According to PBEsol+DMFT, a gadolinium-for-ruthenium substitution in CsCl-type ruthenium monoaluminide (12.5% Gd doping) has a largest lasting moment of a d shell in the paramagnet of 0.113 μB and a largest instantaneous moment of a d shell of 1.450 μB.
At the DD-r²SCANH level, In$_{8}$PoS$_{7}$Se$_{4}$ (space group No. 8) (dopants close together) shows a computed widest gap near the Fermi level of 2.467 eV and a computed gap between filled and empty levels of 2.467 eV.
At the rev-vdW-DF2 level, ZnIn2S4 (space group P63mc) shows a volume of 23.1 Å³ per atom. Measurements on it find a volume of 22.63 Å³/atom (diffraction).
According to rSCAN, Si substituting for N (6-fold site) in ZnWN2 (space group P63mc) (6.25% Si) has a density of states within about 0.4 eV of the Fermi level of 0.098 states/eV per atom.
According to optB86b-vdW, a (110)-oriented MgAg$_{2}$TeSe$_{4}$ surface (space group No. 74) (film thickness 13.9 Å) has a work function of 4.97 eV.
At the DFT-PBEsol level, the manganese cobalt aluminum silicide Mn$_{2}$Co$_{4}$AlSi (space group No. 12) shows a density of states within about 0.4 eV of the Fermi level of 0.444 states/eV per atom, a spin polarisation near the Fermi level of 78.95 % and a largest spin moment on one atom of 2.737 μB.
At the DFT-PBEsol level, the (101) surface of CaLaCo4P4 (space group P4/mmm) (3.5 Å film) shows a density of states within about 0.2 eV of the Fermi level of 0.803 states/eV per atom, a spin polarisation near the Fermi level of -29.91 % and a largest spin moment on one atom of 0.794 μB.
At the PET-OMat-S (machine-learned potential) level, the niobium manganese arsenide NbMnAs (space group No. 189) (remark: not the ground state) shows a shear modulus (Hill average) of 63.84 GPa, a Young's modulus (Hill average) of 165.2 GPa, an elastic constant C11 of 203.2 GPa, an elastic constant C12 of 64.27 GPa, an elastic constant C13 of 121.0 GPa and an elastic constant C33 of 194.2 GPa.
According to DFT-HSE06, neutral copper on the germanium site in CuGeF$_{6}$ (space group No. 2) (calculated in a cell of 32 atoms) (remark: doubtful) has a computed widest gap near the Fermi level of 2.150 eV.
According to TM, PdCuAl2 (space group P4/mmm) has a density of states within about 0.4 eV of the Fermi level of 0.208 states/eV per atom.
According to DFT-r2SCAN, intermetallic Hf$_{2}$WAl$_{3}$ (space group No. 166) has a density of states within about 0.4 eV of the Fermi level of 0.553 states/eV per atom.
According to DFT-HSE06, the (110) surface of MgO2 (space group Pa-3) (6.8 Å film) has a surface energy of 1.82 J/m².
At the DFT-r2SCAN level, intermetallic Hf$_{2}$Co$_{4}$Ga$_{3}$ (space group No. 12) shows a volume of 13.9 Å³ per atom.
According to rev-vdW-DF2, the lanthanum yttrium lutetium oxide La$_{2}$YLu$_{3}$O$_{9}$ (space group No. 156) has a computed widest gap near the Fermi level of 3.839 eV and a computed gap between filled and empty levels of 3.839 eV.
According to HISS, the (10$\bar{1}$0) face of copper silicide Cu$_{2}$Si (space group No. 189) (film thickness 21.9 Å) has a density of states within about 0.2 eV of the Fermi level of 0.238 states/eV per atom.
At the DFT (LDA) level, the (11-20) surface of LaAgPb (space group P63mc) (9.7 Å film) shows a computed band gap of 0.00 eV.
At the DFT-HSE06 level, I substituting for S in zinc-blende CdS (space group F-43m) (3.7% I) shows a computed widest gap near the Fermi level of 2.015 eV and a computed gap between filled and empty levels of 0.000 eV. Experimentally, undoped CdS (sphalerite, F-43m) has a band gap of 2.42 eV (298 K).
According to DFT-HSE06, a (001)-oriented V$_{4}$SbSe$_{8}$ surface (space group No. 216) (film thickness 5.1 Å) has a computed band gap of 0.00 eV.
According to DFT-HSE06, InGa$_{3}$P$_{2}$Sb$_{2}$ (space group No. 5) has a mean electron mass of 0.08 electron masses.
At the DFT-HSE06 level, a neutral native hafnium interstitial in vacancy-ordered double perovskite rubidium hexachlorohafnate (calculated in a cell of 36 atoms) (remark: doubtful: the moment doesn't fit the electron count, so bands are partly filled on this k-mesh) shows a computed widest gap near the Fermi level of 4.325 eV, a computed gap between filled and empty levels of 0.000 eV, a net spin moment of the cell of 2.5 μB and a largest spin moment on one atom of 0.994 μB.
According to DFT-HSE06, ZnTe (space group F-43m) has a computed widest gap near the Fermi level of 2.241 eV and a computed gap between filled and empty levels of 2.241 eV. As measured, ZnTe (F-43m) has a band gap of 2.25 eV (cubic, 300 K).
According to DFT-r2SCAN, Hf substituting for Y in YCoSi (space group P4/nmm) (1 in 8) has a lattice constant a of 3.863 Å, a lattice constant c of 6.865 Å, a mean distance from the doped site to its 8 nearest neighbours of 2.743 Å and a change in volume per atom of -2.608 %.
According to PBEsol+DMFT, a bismuth-for-titanium substitution in silver chromium titanium sulfide AgCrTiS$_{4}$ (space group No. 24) (1 in every 4 substituted) has a largest lasting moment of a d shell in the paramagnet of 3.038 μB and a largest instantaneous moment of a d shell of 3.275 μB.
According to DFT-PBEsol, Cs2VCl4Br2 (space group I4/mmm) has an energy of formation of -1.59 eV per atom.
According to DFT-HSE06, the (100) face of scandium hafnium tantalum oxide ScHfTaO$_{6}$ (space group No. 102) (film thickness 4.8 Å) has an electron affinity of 3.21 eV.
At the r²SCAN+rVV10 level, a chlorine-for-iodine substitution (site 3 of 6) in trirhenium nonaiodide (space group No. 11) (1 in every 18 substituted) shows a lattice constant a of 8.737 Å, a lattice constant b of 11.29 Å, a lattice constant c of 9.254 Å, a mean distance from the doped site to its nearest neighbour of 2.277 Å and a change in volume per atom of -1.946 %.
According to DFT (LDA), a (100)-oriented In$_{3}$Al$_{2}$PAs$_{4}$ surface (space group No. 44) (film thickness 8.3 Å) has a computed smallest direct gap of 1.145 eV.
At the r²SCAN+rVV10 level, a sulfur-for-bromine substitution (site 1 of 4) in molybdenum(III) bromide (space group No. 59) (1 in every 24 substituted) shows a computed widest gap near the Fermi level of 0.792 eV and a computed gap between filled and empty levels of 0.792 eV.
According to DFT-HSE06, In substituting for Cd (site 1 of 4) in Mg3Cd4S6Se (space group Cm) (1 in 8) has a computed widest gap near the Fermi level of 2.286 eV and a computed gap between filled and empty levels of 0.000 eV.
According to DFT-r2SCAN, intermetallic MnPd$_{5}$Bi (space group No. 123) has a density of states within about 0.4 eV of the Fermi level of 0.421 states/eV per atom, a spin polarisation near the Fermi level of 9.15 % and a largest spin moment on one atom of 4.322 μB.
According to DFT-r2SCAN, the rubidium gold iodide Rb$_{3}$AuI$_{2}$ (space group No. 139) has a volume of 48.2 Å³ per atom.
At the DFT-HSE06 level, a (110)-oriented intermetallic CaMgLaAg surface (space group No. 99) (film thickness 8.0 Å) shows a computed band gap of 0.00 eV.